{"compound": "rock-salt ZrN", "space_group": "Fm-3m", "method": "PBE", "unit cell dimension a [angstrom]": 4.584, "experimental value": "a = 4.56 Å (NaCl type)"}
{"compound": "In4P3N", "space_group": "P-43m", "method": "PBE", "unit cell dimension a [angstrom]": 5.730}
{"compound": "Pb5Se3Te2", "space_group": "C2/m", "method": "PBEsol", "unit cell dimension a [angstrom]": 7.638, "length of lattice vector b [angstrom]": 4.410, "length of lattice vector c [angstrom]": 18.17}
{"compound": "3R-Ta2CS2", "space_group": "R-3m", "method": "PBE+D3(BJ)", "unit cell dimension a [angstrom]": 3.259, "length of lattice vector c [angstrom]": 25.12, "density ρ [g cm⁻³]": 9.444, "average nearest-neighbor distance ⟨dNN⟩ [angstrom]": 2.327, "average spacing between adjacent layers [angstrom]": 8.374, "experimental value": "a = 3.276, c = 25.62 Å (3-layer polytype, powder)"}
{"compound": "Hf2CN", "space_group": "P-1", "method": "r2SCAN", "unit cell dimension a [angstrom]": 3.244, "length of lattice vector b [angstrom]": 5.612, "length of lattice vector c [angstrom]": 5.616}
{"compound": "gallium aluminum antimonide GaAlSb2", "space_group": "Pm", "system": "In_Ga defect (site 2 of 3), 1-in-6 replacement", "method": "r2SCAN", "unit cell dimension a [angstrom]": 7.590, "length of lattice vector b [angstrom]": 4.383, "length of lattice vector c [angstrom]": 10.72, "⟨d⟩ from the doped site to its 4 NNs [angstrom]": 2.787, "ΔV/V (per-atom volumes) [%]": 1.714}
{"compound": "hexagonal close-packed Li", "system": "W_Li defect, 1-in-48 replacement", "method": "PBEsol", "unit cell dimension a [angstrom]": 3.037, "length of lattice vector c [angstrom]": 4.928, "⟨d⟩ from the doped site to its 12 NNs [angstrom]": 2.859, "ΔV/V (per-atom volumes) [%]": -3.525}
{"compound": "Sn3GeO8", "space_group": "Pmmm", "method": "r2SCAN", "unit cell dimension a [angstrom]": 3.133, "length of lattice vector b [angstrom]": 6.595, "length of lattice vector c [angstrom]": 6.663}